Calculated properties

PBEsol gives Al₂GaN₃ (P3̄m1) (+1.2% (101̄0) biaxial strain) an ε(0) of 29.

PBEsol gives HfO₄Ti (F4̄3m) an ε(0) of 5. As measured, HfO4Ti (phase not stated) has a static permittivity of 34.6 (ceramic, furnace-cooled (low) form).

r2SCAN predicts that Mg₃O₄Zn (P4/mmm) (under 20 GPa pressure) has an ε(0) of 9.

r2SCAN+D4 predicts that CaF₂ (Pnnm) has an ε(0) of 6. Experimentally, CaF2 (Fm-3m) has a static permittivity of 6.7.

PBE+D3(BJ) predicts that Se₂Si (Ibam) (+1.5% (100) biaxial strain) has an ε(0) of 7.

PBE predicts that GaP (R3̄m) (remark: doubtful) has an ε(0) of 14. In the lab, GaP (zincblende, F-43m) shows a static permittivity of 11.1 (300 K).

PBEsol gives NaTe₂Yb (R3̄m) an ε(0) of 16.

PBE gives BrLi (P6₃/mmc) (-2% (101̄0) biaxial strain) an ε(0) of 12. Measurements on unstrained BrLi (NaCl type, Fm-3m) find a static permittivity of 13.2 (infrared reflectivity oscillator fit).

PBEsol gives B₆P (R3̄m) (-2% (101̄0) biaxial strain) an ε(0) of 8.

PBEsol gives Cs₂HgS₂ (Pbam) an ε(0) of 8.

PW91 predicts that ScAl3N4 (Pm-3m) has an ε(0) of 39. In the lab, Sc0.25Al0.75N (alloy, wurtzite, P63mc) shows a static permittivity of 22 (film, along c, 300 K, capacitance-voltage).

PBEsol gives ferroelectric LiNbO₃ an ε(0) of 39. As measured, LiNbO3 (R3c) has a static permittivity of 28 (single crystal, 298 K, component along modulating field).

PBE gives AlB₂N₃ (Imm2) (shear strain of +2.25% between the [010] and [001] directions) an ε(0) of 9.

PBE+D3(BJ) gives MoSeTe (P6̄m2) (+1% (0001) biaxial strain) (remark: doubtful) an ε(0) of 18.

PBEsol gives double perovskite Ba₂MoO₆Zn an ε(0) of 39.

PBEsol gives Ge₃N₈Si₃ (P6̄) (-0.5% uniaxial strain parallel to [0001]) an ε(0) of 9.

PBEsol predicts that Al₂AsP (P3m1) ((112̄0) in-plane biaxial strain of -4.5%, no out-of-plane cell relaxation) has an ε(0) of 11.

PBE predicts that GeO₈SiSn₂ (Cmm2) (remark: doubtful) has an ε(0) of 16.

r2SCAN gives Sr2MgWO6 (I4/m) (-1% biaxial strain in the (001) plane) an ε(0) of 20.

PBEsol gives MgO₄Zn₃ (P3m1) (remark: doubtful) an ε(0) of 9.

PBE predicts that ScCu2AlO4 (P-3m1) has an ε(0) of 12.

PBEsol gives MgO₂Zn (Pmc2₁) (+3% strain along the [100] axis, no transverse cell relaxation) an ε(0) of 8.

PBE predicts that CuAu-ordered GaAlN2 (P-4m2) (-1.5% biaxial strain in the (110) plane, other dimensions held) has an ε(0) of 9.

PBE+D3(BJ) gives tetragonal BiOBr (P4/nmm) (remark: doubtful) an ε(0) of 40.

PBE gives BaMg₂P₂ (P3̄m1) (+1.2% (101̄0) biaxial strain) an ε(0) of 17.

PBE gives CaCl₂ (Fm3̄m) an ε(0) of 11. When CaCl2 (deformed rutile, Pnnm) is measured, the static permittivity is 10.5.

r2SCAN+D3(BJ)-ATM predicts that InSc4N5 (I4/m) has an ε(0) of 40.

PBE gives zinc-blende AlAs (F4̄3m) (shear strain of +4.5% between the [001] and [110] directions) an ε(0) of 12. In the lab, unstrained AlAs (zincblende, F-43m) shows a static permittivity of 10.1 (298 K).

PBE predicts that Al₃GaIn₂N₆ (P3m1) (under 5 GPa pressure) (remark: doubtful) has an ε(0) of 10.

PBEsol predicts that LaScO3 (P63/mmc) (+3% uniaxial strain along [0001], other dimensions held) has an ε(0) of 21. Experiment gives unstrained LaScO3 (Pnma) a static permittivity of 30 (298 K).

RPBE gives monoclinic ClKO₃ an ε(0) of 7. In experiments on it, the static permittivity is 5.1 (293 K).

PBE+D3(BJ) gives BaI2 (P-3m1) an ε(0) of 6.